Computed values

With rev-vdW-DF2, we obtain for ordered Si₀.₅Ge₀.₁₂₅Sn₀.₃₇₅ (Amm2, orthorhombic) (remark: doubtful: it includes the strain energy of another functional's geometry) a formation energy of 0.14 eV/atom.
With PBEsol, we obtain for Hf₂MoN (Immm, orthorhombic) a calculated band gap of 0.00 eV.
Calculations on CuZr₂N (R3̄m, rhombohedral) with PET-OMat-S (machine-learned potential) yield a lowest optical phonon at the zone centre (negative if imaginary) of 116.3 cm⁻¹.
Calculations on Na₂LiInBr₂Cl₄ (P1, triclinic) (-1.6% [100] uniaxial strain) with PET-OMat-S (machine-learned potential) yield a volume of 27.7 Å³/atom.
With PBEsol+DMFT, we obtain for CoPt3 (Pm-3m) a largest lasting moment of a d shell in the paramagnet of 1.755 μB and a largest instantaneous moment of a d shell of 1.976 μB.
With optPBE-vdW, we obtain for TaPd2 (Immm) (+3.6% biaxial strain in the (001) plane) a volume of 16.7 Å³/atom. In experiments on unstrained TaPd2 (Immm), the volume is 15.36 Å³/atom (diffraction).
With PET-OMat-S (machine-learned potential), we obtain for Ta4Nb3 (I4/mmm) a formation energy of 0.00 eV/atom.
With PBEsol, we obtain for Cu2CdGeSe3Te (Cm) (-1% uniaxial strain along [010]) (remark: without LO-TO splitting) a highest zone-center phonon frequency of 252 cm-1.